Task: estimate the r2SCAN+rVV10 result for Ba5BiP2 (I4/mcm).
Answer: shear elastic modulus 19.3 GPa, Young's modulus E 47.4 GPa, Poisson coefficient 0.23, density 5.21 g/cm^3, bulk modulus 29.2 GPa and universal anisotropy 0.09

Q: What does DFT (r2SCAN) give for Tm (R-3m)?
A: The shear elastic modulus is 31.8 GPa, the Young's modulus E is 77.4 GPa, the Poisson coefficient is 0.22, the density is 9.26 g/cm^3, the bulk modulus is 45.3 GPa and the universal anisotropy is 0.19.
In the lab, Tm (P63/mmc) shows a shear modulus of 30.5 GPa (CRC handbook value) and a density of 9.321 g/cm³ (293 K, printed as relative density). In the lab, Tm (hcp, P63/mmc) shows a Young's modulus of 74 GPa (300 K) and a Poisson's ratio of 0.217. In the lab, Tm (hexagonal, P63/mmc) shows a bulk modulus of 44.5 GPa.

Q: What does DFT (r2SCAN) give for NdGa2 (P6/mmm)?
A: The shear elastic modulus is 62.3 GPa, the Young's modulus E is 148 GPa, the Poisson coefficient is 0.18, the density is 6.99 g/cm^3, the bulk modulus is 76.0 GPa and the universal anisotropy is 0.14.

Task: estimate the DFT (r2SCAN) result for Y2MnCu3Ga4 (P-4m2).
Answer: shear elastic modulus 44.9 GPa, Young's modulus E 117 GPa, Poisson coefficient 0.30, density 6.78 g/cm^3, bulk modulus 97.6 GPa and universal anisotropy 0.35